Relaxed structures from a DFT study of interstitial Co in Bi2Te3 (R-3m)

They can include metastable forms and reference structures, such as a clean host or a free molecule. Learned potentials proposed many of the starting structures, and made any amorphous part.

A periodic cell (Bi20CoTe30, charge +3, net moment 4 μB), relaxed in HSE06:
51
Lattice="-10.9873 3.8061 0 -2.1975 6.3435 -10.4599 -2.1975 -8.8809 -10.4599" pbc="T T T"
Bi -13.149 -0.011 -18.89
Bi -8.749 -0.024 -18.85
Te -13.194 2.523 -17.182
Te -10.972 -1.275 -17.116
Te -6.597 -1.306 -17.123
Te -13.193 -2.491 -14.286
Te -8.811 -2.459 -14.28
Te -4.385 -2.446 -14.277
Te -10.995 1.31 -14.304
Te -13.148 5.113 -14.28
Te -8.695 5.077 -14.251
Te -6.596 1.401 -14.189
Bi -6.607 -3.733 -12.582
Bi -13.232 0.022 -12.592
Bi -10.979 3.782 -12.596
Bi -11.016 -3.755 -12.512
Bi -8.891 0.019 -12.537
Bi -4.339 0.034 -12.486
Bi -13.131 7.548 -12.518
Bi -6.584 3.838 -12.333
Te -8.781 -5.068 -10.508
Te -4.409 -5.097 -10.545
Te -10.996 -1.241 -10.458
Te -6.604 -1.237 -10.516
Te -13.159 2.573 -10.53
Te -10.973 6.357 -10.485
Te -2.2 -8.847 -10.434
Te -8.81 2.542 -10.413
Te -4.378 2.547 -10.426
Te -6.572 6.407 -10.397
Bi -4.398 -2.53 -8.607
Bi -2.221 -6.457 -8.476
Bi -6.642 1.277 -8.456
Bi -8.838 -2.434 -8.424
Bi -2.091 1.291 -8.404
Bi -4.374 5.041 -8.36
Bi -10.989 1.333 -8.346
Bi -8.736 5.092 -8.349
Te -4.387 -0.09 -6.753
Te -2.286 -3.766 -6.691
Te -6.559 -3.743 -6.703
Te -8.82 0.002 -6.662
Te -6.596 3.756 -6.664
Te -2.169 3.769 -6.662
Te -10.974 3.805 -6.637
Co -4.389 -2.517 -5.239
Te -2.225 -1.29 -3.779
Te -8.775 2.591 -3.76
Te -4.384 2.615 -3.821
Bi -2.233 1.335 -2.093
Bi -6.562 1.422 -2.007

A periodic cell (Bi20CoTe30, charge -3), relaxed in HSE06 with forces of up to 0.17 eV/Å left:
51
Lattice="-10.9873 3.8061 0 -2.1975 6.3435 -10.4599 -2.1975 -8.8809 -10.4599" pbc="T T T"
Bi -8.738 0.08 -18.895
Bi -13.22 -0.056 -18.837
Te -10.983 -1.285 -17.152
Te -6.581 -1.295 -17.198
Te -13.211 2.547 -17.219
Te -13.161 -2.611 -14.307
Te -8.775 -2.491 -14.255
Te -4.429 -2.494 -14.35
Te -10.987 1.329 -14.307
Te -6.653 1.343 -14.271
Te -13.137 5.124 -14.291
Te -8.756 5.083 -14.186
Bi -13.217 0.056 -12.666
Bi -4.424 -0.009 -12.594
Bi -6.58 -3.815 -12.507
Bi -10.987 -3.711 -12.466
Bi -8.791 -0.003 -12.529
Bi -10.994 3.817 -12.549
Bi -13.177 7.617 -12.541
Bi -6.597 3.775 -12.415
Te -2.296 -1.389 -10.726
Te -13.173 -5.053 -10.459
Te -8.771 -5.064 -10.494
Te -4.388 -5.103 -10.541
Te -11.03 -1.221 -10.524
Te -6.604 -1.219 -10.545
Te -4.335 2.484 -10.498
Te -8.789 2.559 -10.452
Te -10.991 6.342 -10.503
Te -6.605 6.309 -10.392
Bi -2.179 -6.387 -8.526
Bi -6.657 1.256 -8.516
Bi -8.767 -2.457 -8.437
Bi -4.338 4.978 -8.379
Bi -8.793 5.121 -8.405
Bi -2.082 0.786 -8.179
Bi -11.367 1.58 -8.187
Bi -4.109 -2.347 -8.145
Te -6.61 -3.784 -6.725
Te -8.764 -0.025 -6.732
Te -6.591 3.725 -6.723
Te -2.173 3.776 -6.669
Co -2.256 -1.329 -6.514
Te -2.172 -3.933 -6.43
Te -4.471 0.101 -6.438
Te -10.926 3.802 -6.223
Te -2.253 -1.301 -3.928
Te -4.369 2.603 -3.773
Te -8.724 2.559 -3.738
Bi -2.198 1.293 -2.101
Bi -6.622 1.249 -1.983

A periodic cell (Bi20CoTe30, charge -3), relaxed in HSE06 with forces of up to 0.16 eV/Å left:
51
Lattice="-10.9873 3.8061 0 -2.1975 6.3435 -10.4599 -2.1975 -8.8809 -10.4599" pbc="T T T"
Bi -13.204 -0.072 -18.862
Bi -8.728 0.065 -18.912
Te -10.949 -1.264 -17.165
Te -6.585 -1.334 -17.211
Te -13.194 2.483 -17.219
Te -13.137 -2.571 -14.304
Te -4.422 -2.531 -14.348
Te -10.951 1.289 -14.317
Te -6.665 1.333 -14.256
Te -13.149 5.047 -14.344
Te -8.757 -2.494 -14.227
Te -8.751 5.098 -14.212
Bi -13.194 0.071 -12.666
Bi -4.362 0.003 -12.612
Bi -11.04 3.807 -12.595
Bi -6.559 -3.815 -12.497
Bi -10.969 -3.703 -12.453
Bi -8.781 -0.003 -12.497
Bi -13.172 7.675 -12.513
Bi -6.63 3.756 -12.412
Te -2.285 -1.356 -10.735
Te -8.773 -5.067 -10.483
Te -4.346 -5.058 -10.512
Te -11.038 -1.221 -10.483
Te -6.585 -1.223 -10.497
Te -4.36 2.468 -10.513
Te -11.002 6.288 -10.504
Te -8.845 2.545 -10.423
Te -6.57 6.328 -10.424
Bi -2.176 -6.484 -8.497
Bi -8.789 -2.465 -8.462
Bi -6.679 1.22 -8.516
Bi -4.343 4.955 -8.395
Bi -8.743 5.12 -8.411
Bi -4.164 -2.468 -8.184
Bi -2.167 0.815 -8.206
Bi -11.345 1.554 -8.159
Te -6.591 -3.787 -6.74
Te -8.808 -0.043 -6.708
Te -6.593 3.737 -6.732
Te -2.17 3.771 -6.681
Te -2.186 -3.942 -6.488
Co -2.319 -1.277 -6.512
Te -4.546 0.295 -6.404
Te -10.829 3.95 -6.31
Te -2.262 -1.257 -3.754
Te -4.372 2.614 -3.762
Te -8.728 2.572 -3.74
Bi -6.633 1.225 -2.004
Bi -2.185 1.396 -2.045
Te -10.973 3.748 -0.057

A periodic cell (Bi20CoTe30, charge -2, net moment 1 μB), relaxed in HSE06 with forces of up to 0.17 eV/Å left:
51
Lattice="-10.9873 3.8061 0 -2.1975 6.3435 -10.4599 -2.1975 -8.8809 -10.4599" pbc="T T T"
Bi -8.758 -0.002 -18.917
Bi -13.209 -0.077 -18.835
Te -6.583 -1.314 -17.187
Te -13.223 2.502 -17.2
Te -10.938 -1.279 -17.145
Te -4.441 -2.511 -14.371
Te -13.121 -2.546 -14.26
Te -8.782 -2.501 -14.253
Te -11.003 1.302 -14.326
Te -6.705 1.368 -14.274
Te -13.179 5.114 -14.333
Te -8.747 5.086 -14.228
Bi -13.263 0.07 -12.67
Bi -8.853 0.007 -12.555
Bi -4.405 0.044 -12.638
Bi -11.06 3.846 -12.627
Bi -6.593 -3.827 -12.549
Bi -10.949 -3.724 -12.419
Bi -6.666 3.714 -12.377
Bi -13.097 7.669 -12.385
Te -2.328 -1.315 -10.726
Te -8.763 -5.086 -10.496
Te -4.386 -5.061 -10.502
Te -11.064 -1.212 -10.508
Te -6.63 -1.234 -10.531
Te -4.361 2.469 -10.505
Te -10.937 6.253 -10.461
Te -13.155 10.122 -10.459
Te -8.848 2.534 -10.434
Te -6.528 6.31 -10.396
Bi -8.882 -2.448 -8.487
Bi -6.72 1.233 -8.514
Bi -2.194 -6.42 -8.445
Bi -4.486 -2.587 -8.447
Bi -4.31 4.949 -8.358
Bi -8.679 5.098 -8.385
Bi -2.042 0.767 -8.335
Bi -11.368 1.707 -8.208
Te -6.682 -3.821 -6.773
Te -4.444 -0.097 -6.685
Te -8.816 -0.042 -6.732
Te -6.548 3.71 -6.686
Te -2.157 3.726 -6.676
Te -2.362 -3.658 -6.574
Co -1.917 -1.059 -6.189
Te -10.664 4.033 -6.173
Te -4.347 2.546 -3.782
Te -8.693 2.542 -3.703
Te -2.187 -1.284 -3.629
Bi -2.147 1.303 -2.065
Bi -6.584 1.215 -2.012

A periodic cell (Bi20CoTe30, charge +4, net moment 1 μB), relaxed in HSE06:
51
Lattice="-10.9873 3.8061 0 -2.1975 6.3435 -10.4599 -2.1975 -8.8809 -10.4599" pbc="T T T"
Bi -13.139 -0.014 -18.88
Bi -8.738 -0.032 -18.838
Te -13.179 2.537 -17.189
Te -10.951 -1.261 -17.101
Te -6.58 -1.284 -17.11
Te -8.704 4.998 -14.352
Te -13.214 -2.504 -14.3
Te -8.808 -2.459 -14.291
Te -4.397 -2.45 -14.31
Te -11.016 1.299 -14.316
Te -13.158 5.1 -14.28
Te -6.589 1.387 -14.193
Bi -6.608 -3.73 -12.596
Bi -13.25 0.024 -12.616
Bi -8.878 0.03 -12.567
Bi -10.991 3.756 -12.602
Bi -11.025 -3.751 -12.522
Bi -4.37 0.02 -12.507
Bi -13.136 7.515 -12.517
Bi -6.594 3.819 -12.4
Te -4.411 -5.115 -10.561
Te -8.773 -5.094 -10.532
Te -10.981 -1.245 -10.458
Te -6.586 -1.25 -10.508
Te -13.167 2.569 -10.542
Te -10.987 6.361 -10.486
Te -2.207 -8.821 -10.41
Te -8.803 2.546 -10.401
Te -4.396 2.559 -10.434
Te -6.571 6.423 -10.381
Bi -2.204 -6.471 -8.477
Bi -4.388 -2.509 -8.541
Bi -8.833 -2.401 -8.425
Bi -6.612 1.289 -8.434
Bi -2.104 1.278 -8.376
Bi -10.978 1.359 -8.339
Bi -4.373 5.039 -8.346
Bi -8.718 5.092 -8.325
Te -4.392 -0.077 -6.749
Te -8.811 0.016 -6.662
Te -2.173 3.767 -6.653
Te -6.558 -3.679 -6.634
Te -2.277 -3.685 -6.588
Te -10.953 3.816 -6.626
Te -6.584 3.76 -6.631
Co -4.391 -2.517 -5.238
Te -2.226 -1.355 -3.85
Te -8.788 2.578 -3.751
Te -4.4 2.593 -3.833
Bi -2.244 1.341 -2.105
Bi -6.578 1.435 -2.006

A periodic cell (Bi20CoTe30, charge +4, net moment 3 μB), relaxed in HSE06:
51
Lattice="-10.9873 3.8061 0 -2.1975 6.3435 -10.4599 -2.1975 -8.8809 -10.4599" pbc="T T T"
Bi -13.134 0.007 -18.875
Bi -8.726 -0.009 -18.842
Te -13.176 2.532 -17.166
Te -10.948 -1.267 -17.109
Te -6.581 -1.303 -17.114
Te -13.214 -2.497 -14.295
Te -8.829 -2.475 -14.284
Te -4.408 -2.46 -14.284
Te -11.016 1.296 -14.308
Te -13.166 5.111 -14.294
Te -8.712 5.074 -14.255
Te -6.616 1.395 -14.199
Bi -6.63 -3.744 -12.578
Bi -13.255 0.016 -12.599
Bi -10.992 3.783 -12.608
Bi -11.03 -3.772 -12.523
Bi -8.917 0.004 -12.542
Bi -4.357 0.03 -12.502
Bi -13.155 7.551 -12.535
Bi -6.603 3.826 -12.317
Te -8.786 -5.069 -10.509
Te -4.411 -5.1 -10.535
Te -10.991 -1.239 -10.453
Te -6.597 -1.24 -10.508
Te -13.158 2.577 -10.527
Te -10.982 6.36 -10.489
Te -2.196 -8.839 -10.427
Te -8.814 2.536 -10.415
Te -4.38 2.546 -10.433
Te -6.568 6.404 -10.412
Bi -4.381 -2.518 -8.625
Bi -2.207 -6.439 -8.458
Bi -8.813 -2.437 -8.409
Bi -6.621 1.279 -8.44
Bi -2.064 1.305 -8.402
Bi -4.351 5.055 -8.364
Bi -10.977 1.333 -8.329
Bi -8.712 5.101 -8.344
Te -2.273 -3.768 -6.681
Te -6.545 -3.746 -6.698
Te -4.366 -0.09 -6.744
Te -6.573 3.77 -6.661
Te -2.152 3.782 -6.657
Te -8.801 0.009 -6.649
Te -10.951 3.821 -6.633
Co -4.396 -2.518 -5.24
Te -2.242 -1.288 -3.787
Te -8.791 2.584 -3.772
Te -4.401 2.612 -3.828
Bi -2.254 1.323 -2.106
Bi -6.573 1.4 -2.023

A periodic cell (Bi20CoTe30, charge -1, net moment 2 μB), relaxed in HSE06:
51
Lattice="-10.9873 3.8061 0 -2.1975 6.3435 -10.4599 -2.1975 -8.8809 -10.4599" pbc="T T T"
Te -15.357 1.261 -20.911
Bi -13.221 -0.086 -18.862
Bi -8.794 0.007 -18.889
Te -6.6 -1.302 -17.176
Te -13.245 2.523 -17.185
Te -10.951 -1.258 -17.136
Te -13.131 -2.467 -14.266
Te -8.79 -2.491 -14.281
Te -4.435 -2.476 -14.329
Te -11.013 1.332 -14.291
Te -6.663 1.358 -14.251
Te -13.178 5.131 -14.285
Te -8.76 5.095 -14.185
Bi -6.622 -3.812 -12.557
Bi -8.862 0.008 -12.568
Bi -4.469 0.029 -12.605
Bi -13.279 0.065 -12.59
Bi -11.009 3.824 -12.57
Bi -13.109 7.58 -12.5
Bi -10.97 -3.709 -12.445
Bi -6.631 3.764 -12.363
Te -2.323 -1.284 -10.602
Te -8.783 -5.062 -10.489
Te -4.408 -5.06 -10.522
Te -11.048 -1.234 -10.526
Te -6.638 -1.24 -10.52
Te -4.354 2.495 -10.464
Te -8.819 2.539 -10.441
Te -10.945 6.303 -10.433
Te -6.529 6.324 -10.43
Bi -2.217 -6.449 -8.491
Bi -4.515 -2.586 -8.493
Bi -6.668 1.241 -8.474
Bi -8.891 -2.459 -8.445
Bi -11.339 1.498 -8.404
Bi -4.33 4.954 -8.383
Bi -8.73 5.083 -8.326
Bi -1.992 0.804 -8.245
Te -8.89 0.026 -6.772
Te -6.688 -3.818 -6.745
Te -2.353 -3.823 -6.701
Te -4.398 -0.165 -6.654
Te -6.556 3.713 -6.673
Te -2.176 3.716 -6.686
Co -1.722 -1.162 -6.331
Te -10.641 4.108 -6.105
Te -4.364 2.563 -3.792
Te -2.156 -1.256 -3.716
Te -8.698 2.543 -3.706
Bi -2.164 1.314 -2.091
Bi -6.578 1.249 -1.978

A periodic cell (Bi20CoTe30, net moment 3 μB), relaxed in HSE06:
51
Lattice="-10.9873 3.8061 0 -2.1975 6.3435 -10.4599 -2.1975 -8.8809 -10.4599" pbc="T T T"
Bi -13.171 -0.024 -18.897
Bi -8.764 -0.022 -18.853
Te -10.995 -1.302 -17.16
Te -13.207 2.497 -17.163
Te -6.608 -1.323 -17.145
Te -8.716 5.071 -14.27
Te -13.173 -2.502 -14.227
Te -8.777 -2.482 -14.235
Te -4.367 -2.485 -14.235
Te -10.974 1.303 -14.242
Te -6.578 1.352 -14.207
Te -13.143 5.115 -14.25
Bi -10.995 -3.78 -12.491
Bi -6.585 -3.767 -12.535
Bi -13.197 0.016 -12.53
Bi -8.821 0.01 -12.502
Bi -4.364 0.045 -12.503
Bi -10.987 3.794 -12.541
Bi -13.175 7.614 -12.527
Bi -6.586 3.845 -12.424
Te -2.2 -8.876 -10.455
Te -8.781 -5.078 -10.473
Te -4.404 -5.113 -10.498
Te -6.593 -1.255 -10.473
Te -13.178 2.549 -10.488
Te -4.384 2.527 -10.452
Te -10.986 6.354 -10.48
Te -10.982 -1.278 -10.446
Te -8.79 2.526 -10.435
Te -6.579 6.385 -10.426
Bi -4.393 -2.574 -8.495
Bi -2.212 -6.405 -8.409
Bi -8.794 -2.539 -8.402
Bi -6.615 1.225 -8.424
Bi -10.983 1.282 -8.382
Bi -2.158 1.26 -8.424
Bi -4.397 5.036 -8.392
Bi -8.774 5.061 -8.395
Te -2.262 -3.806 -6.652
Te -4.402 -0.077 -6.715
Te -8.822 -0.037 -6.678
Te -10.995 3.772 -6.682
Te -6.614 3.756 -6.691
Te -2.201 3.754 -6.691
Te -6.554 -3.769 -6.621
Co -4.387 -2.535 -5.248
Te -2.232 -1.307 -3.843
Te -8.764 2.579 -3.767
Te -4.373 2.593 -3.781
Bi -6.574 1.331 -2.06
Bi -2.218 1.294 -2.072

A periodic cell (Bi20CoTe30, charge +2, net moment 3 μB), relaxed in DD-RSH-CAM with forces of up to 0.12 eV/Å left:
51
Lattice="-10.9873 3.8061 0 -2.1975 6.3435 -10.4599 -2.1975 -8.8809 -10.4599" pbc="T T T"
Te -4.411 -2.538 -20.87
Bi -13.183 0.003 -18.836
Bi -8.785 0.016 -18.759
Te -11.009 -1.312 -17.087
Te -13.231 2.479 -17.069
Te -6.632 -1.32 -17.036
Te -8.837 2.505 -17.03
Te -13.135 -2.463 -14.241
Te -8.781 -2.508 -14.246
Te -4.379 -2.47 -14.209
Te -11.01 1.327 -14.24
Te -6.639 1.312 -14.246
Te -13.222 5.138 -14.238
Te -8.801 5.135 -14.199
Bi -6.594 -3.768 -12.493
Bi -8.833 -0.006 -12.523
Bi -4.459 0.036 -12.506
Bi -11.035 3.847 -12.537
Bi -10.93 -3.816 -12.438
Bi -6.79 3.716 -12.395
Bi -13.22 7.572 -12.396
Bi -13.206 0.204 -12.339
Te -8.856 2.525 -10.458
Te -6.537 6.389 -10.467
Te -8.795 -5.073 -10.409
Te -4.413 -5.047 -10.413
Te -11.011 -1.327 -10.439
Te -6.632 -1.259 -10.419
Te -2.244 -1.264 -10.447
Te -4.488 2.572 -10.436
Te -11.02 6.342 -10.431
Bi -8.664 5.147 -8.451
Bi -4.456 -2.542 -8.352
Bi -11.071 1.033 -8.427
Bi -6.671 1.228 -8.351
Bi -2.378 1.386 -8.417
Bi -2.236 -6.403 -8.343
Bi -8.806 -2.572 -8.333
Bi -4.379 5.06 -8.29
Te -11.017 3.781 -7.096
Te -2.274 -3.869 -6.609
Te -8.872 -0.062 -6.607
Te -4.461 -0.022 -6.626
Te -6.644 3.763 -6.625
Te -2.237 3.774 -6.587
Co -10.998 3.827 -4.475
Te -2.272 -1.23 -3.682
Te -8.74 2.538 -3.729
Te -4.393 2.584 -3.731
Bi -2.187 1.372 -1.98
Bi -6.483 1.226 -1.864

A periodic cell (Bi20CoTe30, charge +1, net moment 2 μB), relaxed in DD-RSH-CAM:
51
Lattice="-10.9873 3.8061 0 -2.1975 6.3435 -10.4599 -2.1975 -8.8809 -10.4599" pbc="T T T"
Te -4.396 -2.535 -20.908
Bi -13.175 -0.023 -18.871
Bi -8.772 -0.042 -18.862
Te -10.997 -1.304 -17.103
Te -6.614 -1.329 -17.103
Te -13.209 2.492 -17.134
Te -13.17 -2.5 -14.284
Te -8.782 -2.479 -14.276
Te -4.367 -2.472 -14.279
Te -10.972 1.315 -14.289
Te -13.149 5.114 -14.278
Te -6.576 1.321 -14.242
Te -8.749 5.113 -14.249
Bi -13.195 0.012 -12.56
Bi -10.994 -3.78 -12.514
Bi -6.589 -3.766 -12.547
Bi -8.831 0.012 -12.521
Bi -4.358 0.024 -12.499
Bi -10.982 3.8 -12.538
Bi -13.153 7.589 -12.519
Bi -6.576 3.824 -12.446
Te -8.783 -5.076 -10.479
Te -4.397 -5.088 -10.494
Te -10.992 -1.266 -10.456
Te -6.597 -1.259 -10.479
Te -13.175 2.54 -10.491
Te -10.976 6.342 -10.471
Te -8.792 2.536 -10.434
Te -4.383 2.528 -10.446
Te -6.586 6.359 -10.432
Bi -4.404 -2.554 -8.477
Bi -2.225 -6.429 -8.434
Bi -8.817 -2.512 -8.409
Bi -6.625 1.245 -8.429
Bi -10.985 1.277 -8.386
Bi -2.15 1.259 -8.403
Bi -4.393 5.037 -8.379
Bi -8.774 5.064 -8.366
Te -6.611 -3.828 -6.657
Te -2.228 -3.847 -6.677
Te -4.405 -0.049 -6.681
Te -8.819 -0.039 -6.647
Te -6.613 3.741 -6.648
Te -10.997 3.762 -6.635
Te -2.201 3.751 -6.647
Co -4.38 -2.539 -5.247
Te -2.175 -1.244 -3.808
Te -8.76 2.585 -3.793
Te -4.366 2.601 -3.821
Bi -2.208 1.315 -2.062
Bi -6.56 1.351 -2.037

A periodic cell (Bi20CoTe30, charge +1, net moment 4 μB), relaxed in DD-RSH-CAM:
51
Lattice="-10.9873 3.8061 0 -2.1975 6.3435 -10.4599 -2.1975 -8.8809 -10.4599" pbc="T T T"
Bi -13.165 -0.02 -18.873
Bi -8.781 -0.041 -18.844
Te -10.995 -1.308 -17.111
Te -6.625 -1.33 -17.103
Te -13.217 2.5 -17.139
Te -13.172 -2.495 -14.275
Te -8.793 -2.481 -14.278
Te -4.374 -2.467 -14.287
Te -10.985 1.31 -14.292
Te -13.144 5.114 -14.276
Te -6.588 1.34 -14.155
Te -8.711 5.094 -14.236
Bi -6.592 -3.759 -12.567
Bi -13.205 0.012 -12.573
Bi -10.991 3.789 -12.561
Bi -11.002 -3.785 -12.512
Bi -8.877 -0.014 -12.508
Bi -4.348 0.026 -12.493
Bi -13.134 7.589 -12.513
Bi -6.57 3.834 -12.29
Te -8.781 -5.067 -10.48
Te -4.413 -5.127 -10.517
Te -6.616 -1.246 -10.495
Te -13.161 2.55 -10.496
Te -10.954 6.354 -10.478
Te -11.014 -1.278 -10.448
Te -8.807 2.527 -10.429
Te -4.365 2.516 -10.43
Te -2.2 6.337 -10.446
Te -6.569 6.397 -10.408
Bi -4.411 -2.563 -8.638
Bi -2.241 -6.447 -8.43
Bi -8.835 -2.514 -8.414
Bi -6.634 1.244 -8.434
Bi -10.976 1.289 -8.364
Bi -2.104 1.284 -8.418
Bi -4.39 5.029 -8.359
Bi -8.764 5.065 -8.352
Te -4.393 -0.07 -6.77
Te -6.574 -3.771 -6.655
Te -2.268 -3.826 -6.691
Te -8.824 -0.038 -6.65
Te -6.606 3.736 -6.64
Te -10.984 3.767 -6.633
Te -2.189 3.751 -6.647
Co -4.386 -2.538 -5.24
Te -2.209 -1.302 -3.809
Te -8.752 2.576 -3.788
Te -4.356 2.6 -3.822
Bi -2.2 1.313 -2.081
Bi -6.544 1.37 -2.039

A periodic cell (Bi20CoTe30, net moment 1 μB), relaxed in DD-RSH-CAM with forces of up to 0.14 eV/Å left:
51
Lattice="-10.9873 3.8061 0 -2.1975 6.3435 -10.4599 -2.1975 -8.8809 -10.4599" pbc="T T T"
Bi -13.153 -0.033 -18.856
Bi -8.784 0.021 -18.853
Te -10.971 -1.321 -17.116
Te -6.611 -1.324 -17.127
Te -13.226 2.486 -17.141
Te -8.828 2.503 -17.092
Te -13.17 5.095 -14.352
Te -8.773 -2.498 -14.313
Te -4.385 -2.478 -14.308
Te -13.154 -2.442 -14.304
Te -10.977 1.332 -14.303
Te -6.612 1.328 -14.276
Bi -6.597 -3.769 -12.55
Bi -8.805 -0.015 -12.561
Bi -13.137 7.535 -12.576
Bi -10.983 -3.734 -12.504
Bi -4.395 -0.012 -12.527
Bi -13.181 0.081 -12.545
Bi -10.995 3.811 -12.543
Bi -6.668 3.771 -12.45
Te -8.793 -5.053 -10.471
Te -4.394 -5.036 -10.476
Te -6.579 -1.275 -10.475
Te -2.219 -1.251 -10.452
Te -11.009 -1.241 -10.467
Te -4.379 2.516 -10.453
Te -10.963 6.335 -10.466
Te -6.57 6.358 -10.45
Te -13.171 10.138 -10.461
Te -8.847 2.505 -10.435
Bi -2.2 -6.515 -8.547
Bi -6.68 1.248 -8.493
Bi -8.7 5.104 -8.485
Bi -8.803 -2.524 -8.38
Bi -2.174 1.301 -8.401
Bi -4.406 5.036 -8.379
Bi -4.378 -2.542 -8.341
Bi -11.13 1.258 -8.272
Te -6.615 3.733 -6.684
Te -8.813 -0.038 -6.62
Te -4.44 0.017 -6.587
Te -2.204 3.768 -6.643
Te -2.276 -4.035 -6.525
Te -10.913 3.921 -6.545
Co -2.096 -1.37 -6.374
Te -6.557 -1.225 -3.795
Te -8.772 2.595 -3.811
Te -4.367 2.609 -3.833
Te -2.2 -1.242 -3.655
Bi -6.585 1.308 -2.078
Bi -2.162 1.395 -2.07

A periodic cell (Bi20CoTe30, charge -1), relaxed in DD-RSH-CAM with forces of up to 0.20 eV/Å left:
51
Lattice="-10.9873 3.8061 0 -2.1975 6.3435 -10.4599 -2.1975 -8.8809 -10.4599" pbc="T T T"
Bi -13.172 -0.036 -18.816
Bi -8.776 -0.008 -18.822
Te -11.003 -1.367 -17.099
Te -6.592 -1.283 -17.072
Te -13.209 2.542 -17.084
Te -8.844 2.473 -17.063
Te -13.152 -2.51 -14.292
Te -8.748 -2.512 -14.305
Te -4.364 -2.441 -14.284
Te -11.022 1.258 -14.334
Te -6.569 1.367 -14.301
Te -13.102 5.164 -14.346
Co -10.969 6.44 -13.06
Bi -8.779 0 -12.598
Bi -6.648 3.888 -12.559
Bi -10.975 -3.841 -12.536
Bi -6.553 -3.745 -12.522
Bi -13.178 -0.01 -12.544
Bi -4.377 0.079 -12.54
Bi -11.07 3.686 -12.447
Bi -13.345 7.753 -12.446
Te -8.781 -5.055 -10.463
Te -4.417 -5.095 -10.451
Te -10.98 -1.271 -10.485
Te -6.589 -1.22 -10.515
Te -8.786 2.529 -10.497
Te -13.176 -5.065 -10.45
Te -2.29 -1.291 -10.433
Te -4.434 2.558 -10.436
Te -11.029 6.292 -10.357
Te -6.566 6.31 -10.397
Bi -2.184 -6.351 -8.418
Bi -4.426 -2.575 -8.382
Bi -8.81 -2.536 -8.361
Bi -10.998 1.255 -8.42
Bi -6.584 1.255 -8.365
Bi -8.801 5.039 -8.408
Bi -2.218 1.214 -8.33
Bi -4.375 5.074 -8.332
Te -2.208 -3.849 -6.654
Te -8.87 -0.053 -6.648
Te -4.47 -0.093 -6.601
Te -11.01 3.715 -6.606
Te -6.558 3.733 -6.591
Te -2.166 3.73 -6.576
Te -2.304 -1.157 -4
Te -8.802 2.59 -3.871
Te -4.328 2.666 -3.874
Te -6.678 -1.172 -3.808
Bi -2.203 1.274 -2.167
Bi -6.404 1.4 -1.938

A periodic cell (Bi20CoTe30, charge -1), relaxed in DD-RSH-CAM:
51
Lattice="-10.9873 3.8061 0 -2.1975 6.3435 -10.4599 -2.1975 -8.8809 -10.4599" pbc="T T T"
Te -4.396 -2.441 -20.79
Bi -13.178 -0.063 -18.854
Bi -8.753 -0.014 -18.792
Te -10.991 -1.331 -17.073
Te -8.794 2.469 -17.066
Te -6.596 -1.306 -17.021
Te -13.178 2.474 -17.037
Te -10.984 1.032 -14.489
Te -8.871 4.87 -14.459
Te -13.126 5.039 -14.42
Te -13.147 -2.543 -14.257
Te -4.363 -2.471 -14.263
Te -6.558 1.314 -14.258
Te -8.743 -2.529 -14.22
Co -10.958 6.377 -13.412
Bi -13.168 -0.038 -12.587
Bi -8.793 0 -12.565
Bi -10.999 3.534 -12.627
Bi -6.517 -3.742 -12.464
Bi -4.336 0.083 -12.496
Bi -6.716 3.83 -12.542
Bi -13.364 7.92 -12.45
Bi -10.958 -3.728 -12.398
Te -4.359 -5.121 -10.455
Te -2.198 -1.274 -10.451
Te -6.594 -1.225 -10.474
Te -8.827 2.546 -10.489
Te -4.437 2.605 -10.487
Te -6.591 6.332 -10.473
Te -10.997 6.391 -10.485
Te -8.769 -4.982 -10.352
Te -10.984 -1.261 -10.417
Bi -2.245 1.259 -8.463
Bi -8.81 -2.58 -8.355
Bi -4.403 -2.572 -8.404
Bi -8.802 5.086 -8.436
Bi -2.143 -6.372 -8.306
Bi -11.018 1.301 -8.306
Bi -6.657 1.268 -8.345
Bi -4.39 5.08 -8.306
Te -4.461 -0.055 -6.693
Te -11.052 3.839 -6.672
Te -2.233 -3.738 -6.578
Te -8.83 0.025 -6.559
Te -2.204 3.73 -6.629
Te -6.633 3.793 -6.619
Te -2.293 -1.215 -3.919
Te -4.359 2.615 -3.807
Te -8.842 2.7 -3.805
Bi -2.221 1.255 -2.119
Bi -6.46 1.462 -1.886

A periodic cell (Bi20CoTe30, charge +3), relaxed in DD-RSH-CAM:
51
Lattice="-10.9873 3.8061 0 -2.1975 6.3435 -10.4599 -2.1975 -8.8809 -10.4599" pbc="T T T"
Bi -13.163 -0.014 -18.873
Bi -8.746 -0.045 -18.832
Te -13.198 2.523 -17.164
Te -10.987 -1.274 -17.08
Te -6.6 -1.334 -17.103
Te -10.982 1.324 -14.352
Te -13.177 -2.494 -14.325
Te -8.794 -2.449 -14.318
Te -4.366 -2.422 -14.319
Te -13.108 5.109 -14.305
Te -6.573 1.51 -14.226
Bi -6.584 -3.714 -12.601
Bi -13.226 0.039 -12.644
Bi -8.886 0.021 -12.57
Bi -10.938 3.762 -12.623
Bi -11.004 -3.752 -12.527
Bi -4.312 0.06 -12.5
Bi -13.115 7.515 -12.522
Bi -6.571 3.84 -12.262
Te -4.399 -5.132 -10.574
Te -13.138 2.601 -10.581
Te -8.769 -5.08 -10.526
Te -10.959 -1.244 -10.462
Te -6.613 -1.206 -10.541
Te -11.007 6.357 -10.48
Te -2.216 -8.836 -10.418
Te -8.833 2.524 -10.359
Te -4.367 2.513 -10.404
Te -6.577 6.445 -10.363
Bi -4.418 -2.53 -8.679
Bi -2.247 -6.491 -8.482
Bi -8.85 -2.412 -8.417
Bi -6.671 1.253 -8.448
Bi -2.1 1.289 -8.368
Bi -11.026 1.347 -8.32
Bi -4.393 5.02 -8.34
Bi -8.743 5.078 -8.298
Te -6.457 -3.679 -6.66
Te -4.409 -0.198 -6.718
Te -2.419 -3.728 -6.649
Te -8.852 0 -6.638
Te -6.615 3.735 -6.623
Te -10.988 3.789 -6.593
Te -2.185 3.758 -6.623
Co -4.392 -2.514 -5.239
Te -2.334 -1.352 -3.819
Te -6.371 -1.3 -3.835
Te -8.774 2.591 -3.777
Te -4.376 2.643 -3.841
Bi -2.234 1.364 -2.107
Bi -6.529 1.45 -2.002
